{"formula": "cubic Sr2NiIrO6", "xc": "r2SCAN meta-GGA", "magnetic moment per atom [μ_B/atom]": 0.00}
{"formula": "Ruddlesden–Popper K2Eu2Ti3O10", "xc": "r2SCAN meta-GGA", "magnetic moment per atom [μ_B/atom]": 0.71}
{"formula": "tetragonal Tl2Mn3Se4", "sg": "P42/mcm, #132", "xc": "r2SCAN meta-GGA", "magnetic moment per atom [μ_B/atom]": 0.00}
{"formula": "cubic antiperovskite Ca3SbN", "xc": "AFQMC on cohesion (with the RPA's size correction)", "cohesive energy from auxiliary-field quantum Monte Carlo [eV per atom]": 3.81, "relative correlation contribution to the cohesive energy [%]": 43}
{"formula": "tetragonal Cs2CoMnF6", "sg": "I4/mmm, #139", "xc": "r2SCAN+rVV10", "frozen-geometry energy gain of ferromagnetic over antiparallel order [meV per magnetic atom]": -62.4, "shift in FM stabilisation energy relative to antiparallel order for each 1% of volume expansion [meV per magnetic atom]": 2.21, "relative volume difference between parallel and antiparallel spin alignments (parallel minus antiparallel) [%]": 0.61, "ferromagnetic moment size normalised to that in the antiparallel configuration": 1.01}
{"formula": "hexagonal TlTe", "sg": "P-62m, #189", "xc": "r2SCAN+rVV10", "volume [Å3/atom]": 38.9, "expt.": "TlTe (I4/mcm): volume = 32.37 Å³/atom (diffraction)"}
{"formula": "Mn2PtBe2", "sg": "I4/mmm", "xc": "r2SCAN+rVV10", "volume [Å3/atom]": 11.8}
{"formula": "monoclinic WO2Br2", "sg": "Cc, #9", "xc": "optB86b-vdW", "magnetic moment per atom [μ_B/atom]": 0.00}